Calculated properties

Calculations on pyrite-type palladium diselenide with PBEsol yield a volume of 19 Å³ per atom. Measurements on PdSe2 (Pbca) find a volume of 21.20 Å³/atom (diffraction).